With HSE06 hybrid DFT, we obtain for ScPb2BiO6 [P4/mmm] a calculated smallest valence-to-conduction band gap at the same k-point of 1.114 eV.
Experimentally, unstrained MgSnN2 (alloy, Fm-3m) has a band gap of 2.3 eV. With HSE03, we obtain for MgSnN₂ (magnesium tin nitride) [P3m1] (biaxially strained by -2% in the (0001) plane) a calculated energy gap of 0.6 eV.
Calculations on Pd2CoNiO4 [P2/m] (-4.5% uniaxial strain along [001]) with DFT-LDA yield a calculated energy gap of 0.0 eV.
With DFT (PBE), we obtain for Sr₂ScMnO₅F [Pmmm] (remark: not the ground state; doubtful: it includes the strain energy of another functional's geometry) a formation energy of -2.8 eV/atom.
Calculations on ordered Ga₀.₇₅Al₀.₂₅As [Pm] (biaxially strained by +2% in the (001) plane) with GFN1-xTB (tight binding) yield a V/N of 24 Å³ per atom.
Experiment gives unstrained RuS2 (Pa-3) a smallest direct gap of 1.85 eV. With HSE03, we obtain for RuS₂ (ruthenium disulfide) [Pa3̄] (at the lattice parameters of RuSe₂) a calculated smallest valence-to-conduction band gap at the same k-point of 1.605 eV.
Calculations on cubic lithium bismuthide with DFT (PBEsol) yield an electron effective mass of 0.35 m₀.
With r2SCAN meta-GGA, we obtain for ordered SrHf₀.₅Ti₀.₅O₃ [Pmm2] (biaxially strained by +3% in the (010) plane) a V/N of 14 Å³ per atom.
With DFT (PBEsol), we obtain for Ag₂CuSn [P2₁/m] ([001] axis strained uniaxially by -0.5%) a maximum distance from Cu to its first-shell neighbors of 3.010 Å and a mean ε_trans of 0.227 %.
Calculations on LiInAsCl [R3m] with MACE-MPA-0 (machine-learned potential) yield a V/N of 27 Å³ per atom.
Calculations on ordered In₀.₇₅Ga₀.₂₅N [Amm2] with DFT (PBEsol) yield a bulk modulus B of 144 GPa.
Calculations on rock-salt gallium arsenide with DFT (PBEsol) yield a D(E) averaged from about 0.2 eV below to about 0.2 eV above E_F of 0.542 states/eV per atom, an average electron speed at the Fermi level of 9.569 10⁵ m/s and a total energy per atom referenced to the zinc-blende (B3) structure of 268.4 meV atom⁻¹.